Crystal, Space group, Case, Method, Remark, Result, expt.
orthoenstatite-type magnesium metagermanate, -, -2.25% biaxial strain in the (001) plane, r²SCAN, doubtful, hole effective mass (harmonic mean over directions) 6.523 m₀, -
FeNi4Cu3, #123, -, PBEsol, -, formation energy 0.0 eV atom⁻¹, -
SrPb2Te3, P-3m1, -, HSE06, -, formation energy -0.9 eV atom⁻¹, -
MgPtNiIn, F-43m, -, PBEsol, -, volume per atom 15 Å3/atom, -
La2RhPdB2N2, #115, -, HSE12, -, B0 166 GPa, -
In2TeSe, Fmmm, -2.25% biaxial strain in the (010) plane, r²SCAN, -, "ΔE vs. the undeformed cell 6.049 meV atom⁻¹; average in-plane normal stress (+ tensile, − compressive) -1.406 GPa", -
K2CdTiO4, #82, -, HSE06, doubtful: it relaxed to a cell whose proportions differ from the given one's by over 8%, elastic constant C33 42.45 GPa; elastic constant C44 26.68 GPa; VRH Poisson's ratio 0.357; polycrystalline longitudinal sound velocity 4.400 km s⁻¹; transverse elastic wave velocity in the polycrystal 2.077 km s⁻¹; θD from elastic constants 266.4 K, -
LuIrAl, #189, -2.4% biaxial strain in the (0001) plane, PBEsol, -, "density of states within about 0.2 eV of the Fermi energy 0.732 states/eV per atom; ΔE vs. the undeformed cell 5.583 meV atom⁻¹; average in-plane normal stress (+ tensile, − compressive) -2.030 GPa", -
SnCdSSe, #59, -, PET-OMat-S (machine-learned potential), without LO-TO splitting, highest-frequency Γ mode without LO–TO splitting 175 cm^-1, -
CePtSi, #109, -, r²SCAN+rVV10, -, volume per atom 21 Å3/atom, -
C6H6AlIO2, #2, at 1 GPa, HSE06+D3, doubtful, electron band mass 3.05 m₀, -
Pd2AuBi4, #166, at 3 GPa, PBEsol, -, density of states within about 0.2 eV of the Fermi energy 0.380 states/eV per atom, -
Al5Ga2P6As, #160, at 2 GPa, PBEsol, -, hole effective mass (harmonic mean over directions) 0.375 m₀, -
Al2SSe2, I41md, -, rSCAN, -, theoretical min. direct gap 3.111 eV, -
LaCuAg3Si2, Amm2, "+3% biaxial strain in the (001) plane, other dimensions held", r²SCAN, -, ⟨dNN⟩ 2.633 Å; smallest first-neighbour distance of silver 2.572 Å; distance from Ag to its farthest first-shell neighbor 3.102 Å, -
Ga8P7Sb, #121, on the lattice of Ga8As7Sb, HSE06, -, theoretical band-gap energy 1.4 eV, -
GeSiO4, Cm, Cm order with 75% unlike pairs, r²SCAN, -, volume per atom 19 Å3/atom, -
AuPbBi, #156, +1% biaxial strain in the (0001) plane, MS0, -, "density of states within about 0.2 eV of the Fermi energy 0.420 states/eV per atom; mean Fermi velocity ⟨vF⟩ 9.495 10⁵ m/s; ΔE vs. the undeformed cell 0.560 meV atom⁻¹; average in-plane normal stress (+ tensile, − compressive) 0.477 GPa", -
Nb3Co, #123, -, AM05, -, theoretical band-gap energy 0.0 eV, -
O3-NaCoO2, R-3m, -1% uniaxial strain along [1-100], WC, -, ΔE vs. the undeformed cell 0.799 meV atom⁻¹; stress along the uniaxial loading direction (positive for tension) -2.752 GPa, -
CaSc2O4 (calcium scandate), #62, at 5 GPa, r²SCAN, -, lattice parameter a 9.336 Å; b 3.123 Å; lattice constant c 11.03 Å; crystallographic density Dx 4.006 g/cm³; ⟨dNN⟩ 2.127 Å; smallest first-neighbour distance of oxygen 2.048 Å, "CaSc2O4 (Pnma): a = 9.65, b = 3.16, c = 11.2 Å (diffraction, on the paper's own axes); CaSc2O4 (Pnma) at ambient pressure: density = 3.89 g/cm³"
LiAg2MoO3F3, R3, -, HSE06, -, volume per atom 14 Å3/atom, -
AsS2, #12, -, rev-vdW-DF2, -, formation energy -0.2 eV atom⁻¹, -
In7NP3As3, R3m, -, HSE06, -, theoretical band-gap energy 0.0 eV, -